Computed values

When Sn2Al2Sr in P-3m1 is calculated with HSE, the calculated band gap is 0.00 eV.
We ran HSE on BaAg2SiSe4 in I-42m and found that its calculated band gap is 1.20 eV. Experiment gives it a band gap of 1.83 eV (tetragonal).
When MnRb2F4 in I4/mmm is calculated with HSE, the calculated band gap is 4.89 eV.
We ran r²SCAN on TaCrO4 in P2/c and found that its calculated band gap is 2.20 eV. Experiment gives TaCrO4 (alloy, P42/mnm) a band gap of 2.82 eV (UV-vis diffuse reflectance).
When GdRbCs2Cl6 in Fm-3m is calculated with HSE, the calculated band gap is 6.29 eV.
We ran DD-r²SCANH with spin-orbit coupling on SrBa2Cl6 in P-62m and found that its calculated band gap is 7.11 eV.
When Na2BaMnP2O8 in P-3m1 is calculated with r²SCAN+U, the calculated band gap is 4.48 eV.
We ran r²SCAN+rVV10 on BiNa2Cs in Fm-3m and found that its calculated band gap is 0.72 eV.